Formula & Symmetry & System & Functional & Result & lab value \\
\hline
beta-LiAl & Fd-3m & 15 GPa & PBEsol & volume 13 Å³/atom & - \\
rutile WO2 & - & - & PBE & volume 11 Å³/atom & WO2 (P21/c): volume 11.09 Å³/atom (diffraction) \\
GaBP2 & P-4m2 & - & rSCAN & mean electron effective mass 0.26 m_e & - \\
zinc-blende ZnSe & F-43m & - & PBE & hole mass (harmonic mean over directions) 0.218 m_e; shear modulus (Hill average) 27.20 GPa; Young's modulus (Hill average) 70.41 GPa; elastic constant C11 79.92 GPa; elastic constant C12 45.65 GPa & hole mass 0.6 m_e (density-of-states), shear modulus 29.1 GPa, Young's modulus 70 GPa (CVD material), C11 87.2 GPa (zinc blende), C12 49.8 GPa (cubic) \\
Ir3Cu & P-6m2 & - & r2SCAN & elastic Debye temperature 360.5 K & - \\
MgZnO2 & P-6m2 & -3% biaxial strain in the (0001) plane & rigid-ion Morse (force field) & volume 11 Å³/atom & - \\
Sb2GaP2As & I-4m2 & - & PET-OMAD-S (machine-learned potential) & lowest optical phonon at the zone centre (negative if imaginary) -28.94 cm⁻¹ & - \\
Y2C (yttrium carbide) & R-3m & +3% [0001] uniaxial strain & PBE & density of states within about 0.2 eV of the Fermi level 0.909 states/eV per atom; mean Fermi velocity 2.322 10⁵ m/s; energy relative to the unstrained cell 5.731 meV/atom; uniaxial stress, positive in tension 2.591 GPa; Drude plasma energy (mean over directions) 2.530 eV; Drude plasma energy (in the basal plane) 2.883 eV & - \\
B1 ScSb & - & - & r2SCAN & phonon-limited resistivity at 300 K 17 μΩ cm & - \\
AuAg2In intermetallic & P3m1 & - & r2SCAN & phonon-limited resistivity at 300 K 8 μΩ cm & - \\
ZrNbC (zirconium niobium carbide) & R3m & - & PET-MAD-S 1.6 (machine-learned potential) & formation energy -0.6 eV/atom & - \\
Pb2MgS2Se & P-3m1 & - & PBEsol & elastic constant C33 99.92 GPa; elastic constant C44 44.53 GPa; Poisson's ratio (Hill average) 0.288; longitudinal speed of sound in a polycrystal 3.913 km/s; transverse speed of sound in a polycrystal 2.133 km/s; elastic Debye temperature 246.4 K & - \\